Computed values

We ran PET-OMat-S+D3(BJ) (machine-learned potential) on hexagonal La2O3 [P-3m1] (remark: without LO-TO splitting) and found that its highest-frequency Γ mode without LO–TO splitting is 438 cm⁻¹. Experimentally, it has a highest zone-centre phonon of 408 cm⁻¹ (single crystal, Raman spectroscopy).